wurtzite CdTe (P63mc), (11-20) surface, 7.0 Å film; PBE+D3(BJ); electron affinity: 3.73 eV; vs expt.: CdTe (cubic, F-43m): electron affinity 4.28 eV
WSeTe (Pnnm), two-dimensional structure, 1L; HSE06@PBE; electron affinity: 3.03 eV
SiO2, (100) film, about 8 Å thick, with S for the outermost O; DFT (PBEsol); electron affinity: 3.48 eV
Si$_3$Ge$_2$C$_3$(110) surface (Fmm2), film 4.7 angstroms in thickness; DFT (PBE); electron affinity: 4.31 eV
AlTaO$_4$(110) surface (I4$_1$md), film 4.6 angstroms in thickness; HSE06@PBE; electron affinity: 3.48 eV
ordered Ga$_{0.8}$Al$_{0.2}$As(11$\bar{2}$0) surface (Cm), film 6.0 angstroms in thickness; DFT (LDA); electron affinity: 4.94 eV
AgCuSnSe$_3$(010) surface (Cm), film 8.3 angstroms in thickness; DFT (PBEsol); electron affinity: 5.08 eV
rhombohedral WS$_2$, two-dimensional structure, 1L; DFT (r2SCAN); electron affinity: 3.96 eV
Ta$_2$O$_5$(010) surface (Pmmn), film 6.6 angstroms in thickness; DFT (PBEsol); electron affinity: 4.05 eV; vs expt.: Ta2O5 (phase not stated): electron affinity 3.3 eV
ordered Sb$_2$S$_{0.5}$Se$_{1.5}$Te (Cm), two-dimensional structure, 1L; r2SCAN+D3(BJ) (remark: doubtful); electron affinity: 4.79 eV
GaN(10$\bar{1}$0) surface, film 5.6 angstroms in thickness; DFT (PBE); electron affinity: 3.91 eV; vs expt.: electron affinity 4.06 eV ((10-10) face, scanning tunnelling spectroscopy in vacuum)
β-Si$_3$N$_4$(0001) surface, film 4.4 angstroms in thickness; DFT (r2SCAN); electron affinity: 4.38 eV; vs expt.: Si3N4 (amorphous): electron affinity 2 eV
tetragonal HfO$_2$(101) surface, film 11.9 angstroms in thickness; DFT (PBE); electron affinity: 2.63 eV; vs expt.: HfO2 (phase not stated): electron affinity 2.7 eV
ordered In$_{0.5}$Ga$_{0.5}$As(11$\bar{2}$0) surface (P3m1), film 10.4 angstroms in thickness; DFT (r2SCAN); electron affinity: 3.97 eV
ordered Hg$_{0.5}$Zn$_{0.5}$S$_{0.5}$Se$_{0.5}$(11$\bar{2}$0) surface (R3m), film 4.1 angstroms in thickness; DFT (LDA); electron affinity: 3.70 eV
KSbO3 (R-3), (11-20) surface, 5.5 Å film; DFT (PBE); electron affinity: 3.66 eV
zinc-blende HgTe(110) surface, film 11.8 angstroms in thickness; hybrid DFT (HSE06); electron affinity: 4.45 eV; vs expt.: HgTe (F-43m): electron affinity 5.5 eV
Pb$_7$S$_6$Se(110) surface (C2/m), film 8.3 angstroms in thickness; DFT (r2SCAN); electron affinity: 3.43 eV
wurtzite GaP (P63mc), (10-10) surface, 13.3 Å film; r2SCAN+D3(BJ); electron affinity: 3.85 eV; vs expt.: GaP (F-43m): electron affinity 3.8 eV
ordered GeS$_{0.5}$Se$_{0.25}$Te$_{0.25}$, two-dimensional structure; WC (remark: doubtful); electron affinity: 3.42 eV
InGaAlN$_3$(11$\bar{2}$0) surface (P3m1), film 4.9 angstroms in thickness; DFT (LDA); electron affinity: 4.79 eV
ordered In$_{0.5}$Ga$_{0.5}$Se$_{0.5}$Te$_{0.5}$(100) surface (C2), film 12.7 angstroms in thickness; DFT (LDA); electron affinity: 4.49 eV
ordered In$_{0.25}$Al$_{0.75}$As(010) surface (Cm), film 10.2 angstroms in thickness; DFT (PBE); electron affinity: 4.26 eV
Zn2SeTe (R3m), (11-20) surface, 8.3 Å film; hybrid DFT (HSE06); electron affinity: 3.29 eV
ordered In$_{0.75}$Ga$_{0.25}$P(010) surface (Cm), film 4.1 angstroms in thickness; DFT (r2SCAN); electron affinity: 3.54 eV
InGaSe2 (P3m1), sheet, 3 layers; PBE+D3(BJ) (remark: doubtful); electron affinity: 4.48 eV
ordered ZnS$_{0.75}$Se$_{0.25}$(010) surface (Cm), film 7.8 angstroms in thickness; DFT (LDA); electron affinity: 3.84 eV
wurtzite-derived ZnSiN$_2$(010) surface, film 6.3 angstroms in thickness; DFT (PBE); electron affinity: 3.75 eV
ordered In$_{0.6}$Ga$_{0.4}$P$_{0.4}$As$_{0.6}$(11$\bar{2}$0) surface (R3m), film 4.2 angstroms in thickness; DFT (PBE); electron affinity: 3.63 eV
In$_3$P$_2$As(100) surface (I$\bar{4}$m2), film 4.2 angstroms in thickness; HSE06@PBE; electron affinity: 3.27 eV
InI (Cmcm), two-dimensional structure, 3 ML; DFT (PBEsol); electron affinity: 3.33 eV
cooperite (PtS), (101) facet, film 9.0 angstroms in thickness; hybrid DFT (HSE06); electron affinity: 4.87 eV